- Dy12Ge5S28 (#1): r2SCAN+rVV10 formation energy from the elements -1.76 eV/atom
- PbIn2S4 (#62), (100) surface: r2SCAN+rVV10 ionisation energy 6.40 eV
- In3PS3 (P3m1): HSE06 calculated E_g^dir 1.42 eV
- In2GeTe (#122): HSE06 calculated E_g^dir 0.40 eV, calculated E_g^SOC 0.22 eV
- 2H-CdI2: HSE06 calculated E_g^dir 3.64 eV [expt.: CdI2 (P63mc): smallest direct gap = 3.8 eV (at an unstated temperature, by optical reflectivity, on a single crystal)]
- Ca2SiB2O7 (#113): r2SCAN static dielectric constant κ 8.8
- Ti3Al5 (#123), ISPIN = 1: r2SCAN calculated bandgap energy 0.00 eV
- W, dilute V impurity: r2SCAN solution energy of V on the W site -0.52 eV, heat of solution of vanadium on the tungsten sublattice at the solubility limit -0.08 eV, volume change per V atom substituting for W -2.5 Å^3, binding energy between a vacancy and substitutional vanadium on the tungsten site -0.18 eV
- Mn3Au11 (#12): r2SCAN largest atom-resolved magnetic moment 4.31 μB, μ_0M_s 0.00 T, Fermi-level spin polarization magnitude 0.00 %, energy of the lowest non-ferromagnetic order relative to the ferromagnetic state -8 meV per magnetic atom
- Li7TaO6 (R3): HSE06 atomic volume 9.1 Å^3/atom
- Ba3(AsO4)2 (#166): r2SCAN formation energy from the elements -2.52 eV/atom [expt.: formation enthalpy = -3421.7 kJ/mol, or -2.728 eV/atom (298.15 K)]
- Al2CTe (I-42d), (101) surface: r2SCAN+rVV10 ionisation energy 4.69 eV
- Mn2SbTe (#187): r2SCAN G-modulus 21 GPa, elastic modulus (E) 55 GPa
- Er2Sn2O7 (Fd-3m): r2SCAN formation energy from the elements -2.87 eV/atom
- Sc3Sb (Cmcm): r2SCAN+rVV10 (remark: the magnetic order is undecided) total magnetic moment per atom 0.25 μ_B/atom
- InAlO3 (#194): derived from a search for surface states (r2SCAN) surface-to-bulk band gap ratio (semilocal DFT) 61 %